Calculated properties

With r2SCAN, we obtain for Li$_{4}$ZnN$_{2}$ in R$\bar{3}$m (remark: doubtful) a ΔE$_{f}$ of -0.5 eV atom⁻¹. Calculations on La$_{2}$Ni$_{3}$Sn in P$\bar{6}$m2 (on the lattice of La2Ni3Ge) with LDA yield a mean density of states in a window of roughly ±0.2 eV centred on E$_{F}$ of 0.715 states/eV per atom. Calculations on Ba2InO3Br in P4/nmm (-1% biaxial strain in the (001) plane) with PET-OMat-S (machine-learned potential) yield a strain energy of 1.755 meV atom⁻¹ and an average in-plane stress (tensile positive) of -1.398 GPa. Calculations on Co$_{2}$SnGe$_{2}$ in P$\bar{3}$m1 (on the lattice of Co2GaGe2) with TM yield a calculated energy gap of 0.0 eV. With MS-B86bl, we obtain for TaPd in P4/nmm a mean density of states in a window of roughly ±0.2 eV centred on E$_{F}$ of 0.505 states/eV per atom and a mean Fermi speed of 4.753 10⁵ m/s. With HSE06+BSE, we obtain for K4SeSO6 in #156 a binding energy of the lowest zero-momentum exciton of 2.029 eV, a lowest bright exciton energy of 4.158 eV and a real part of the complex refractive index at 589 nm with excitonic effects of 1.728. Calculations on Mg$_{2}$Nb$_{2}$O$_{7}$ in C2/m with HSE06 yield a ΔE$_{f}$ of -2.8 eV atom⁻¹. Calculations on LaRhPdAu in Pmmm with r2SCAN yield a mean density of states in a window of roughly ±0.2 eV centred on E$_{F}$ of 0.376 states/eV per atom, a mean Fermi speed of 5.446 10⁵ m/s, an orientationally averaged unscreened plasma frequency of 4.360 eV and an orientationally averaged ρλ figure of merit of 17.88 10⁻¹⁶ Ω m². Calculations on TaNb3AsN3 in Pmm2 with PBEsol (remark: without LO-TO splitting) yield a top zone-centre optical mode of 566 cm⁻¹. Calculations on CsRbTe in F$\bar{4}$3m with r2SCAN yield an ε(0) of 6. With r2SCAN+D3(BJ), we obtain for Pt$_{3}$SSe$_{2}$Te$_{3}$ in P3m1 (+3% uniaxial strain along [1-100]) a lowest zone-center optical phonon frequency (negative if imaginary) of 28.76 cm⁻¹. With optB88-vdW, we obtain for Sn2Ge5Pb in R3m a ΔE$_{f}$ of 0.1 eV atom⁻¹. With HSE06, we obtain for NbV2N in C2/m a calculated energy gap of 0.0 eV. With LAK, we obtain for AlB2N3 in Imm2 (-1% uniaxial strain along [010]) an atomic volume of 7 A^3/atom. With SevenNet-0+D3(BJ) (machine-learned potential), we obtain for Ca$_{4}$PBiBrCl in P2/m an atomic volume of 28 A^3/atom. Calculations on Ru$_{2}$Al$_{3}$ in I4/mmm (-4.5% biaxial strain in the (110) plane, other dimensions held) with HSE06 yield a mean density of states in a window of roughly ±0.2 eV centred on E$_{F}$ of 0.167 states/eV per atom, a strain energy of 92.41 meV atom⁻¹ and an average in-plane stress (tensile positive) of -27.74 GPa. Calculations on TiRh5 in Cmmm (at 5 GPa) with vdW-DF3-opt2 yield an atomic volume of 14 A^3/atom. With rVV10, we obtain for NaAlP2S6 in C2 a bulk elastic modulus of 31 GPa. With HSE06, we obtain for RaSrSTe in R3m a calculated energy gap of 2.5 eV. Calculations on HfO2 in Pmn21 (+3.38% shear strain between [100] and [010]) with GW (G₀W₀@LDA) yield a calculated energy gap of 5.6 eV. Experiment gives unstrained HfO2 (monoclinic, P21/c) a band gap of 5.7 eV. With HSE06, we obtain for Ti$_{2}$V$_{2}$GeSi in P4mm a calculated energy gap of 0.0 eV. Calculations on SnZrF$_{6}$ in R$\bar{3}$ with PET-OMAD-S (machine-learned potential) yield an atomic volume of 21 A^3/atom. Experiment gives SnZrF6 (P2/c) a volume of 13.83 Å³/atom (295 K, diffraction). With PBEsol, we obtain for B$_{2}$NP in P$\bar{4}$m2 (at 2 GPa) a lowest zone-center optical phonon frequency (negative if imaginary) of 398.2 cm⁻¹, a direction-averaged lattice contribution to the thermal conductivity at 300 K of 139.2 W m-1 K-1, a lattice contribution to the thermal conductivity normal to the c axis at 300 K of 138.8 W m-1 K-1, a c-axis phonon thermal conductivity κ$_{ph}$ at T = 300 K of 139.8 W m-1 K-1 and a Tr(κ$_{L}$)/3 at 300 K with zero isotopic mass variance of 147.9 W m-1 K-1. Calculations on V$_{6}$PtZn in Pm$\bar{3}$ with r2SCAN yield an atomic volume of 13 A^3/atom. With r2SCAN, we obtain for Mg2LiAlSe4 in #8 a m$_{e}$* of 0.28 m_e. Calculations on CaPtWO$_{6}$ in P312 with HSE06 yield a density ρ of 7.314 g/cm^3, an average nearest-neighbour interatomic distance of 1.979 Å, a lattice constant a of 5.181 Å, a c of 5.030 Å and a mean distance d$_{avg}$ of the 6 nearest atoms from the Ca site of 2.393 Å. Calculations on cobalt digermanide (CoGe$_{2}$) in Cmce (+5.4% shear strain between [001] and [100]) with r2SCAN yield a lowest zone-center optical phonon frequency (negative if imaginary) of 111.9 cm⁻¹. Calculations on In$_{4}$AlP$_{5}$ in R3m with PET-OMAD-S (machine-learned potential) yield a C$_{44}$ of 28.59 GPa, a ν (Hill average) of 0.295, an empirically predicted hardness H$_{V}$ of 4.915 GPa, a longitudinal sound speed in the polycrystalline material of 5.061 km/s, a transverse wave speed c$_{T}$ in a polycrystalline solid of 2.729 km/s and a θ$_{D}$ from the mean sound velocity of 312.9 K. With LDA, we obtain for PbSbNO$_{2}$ in Ima2 a calculated smallest valence-to-conduction band gap at the same k-point of 0.646 eV. Calculations on CoPtSi$_{2}$ in Pmn2$_{1}$ with vdW-DF-cx yield a mean density of states in a window of roughly ±0.2 eV centred on E$_{F}$ of 0.221 states/eV per atom. With r2SCAN, we obtain for Ru$_{3}$Si$_{2}$ in P$\bar{3}$m1 a density ρ of 8.621 g/cm^3, an average nearest-neighbour interatomic distance of 2.421 Å, a lattice constant a of 3.981 Å, a c of 5.043 Å and an average Ru-site bond length (first coordination sphere) of 2.668 Å. With r2SCAN, we obtain for RbScTe$_{2}$ in R$\bar{3}$m (+1% uniaxial strain along [1-100]) a mean transverse strain ε$_{trans}$ of -0.257 %.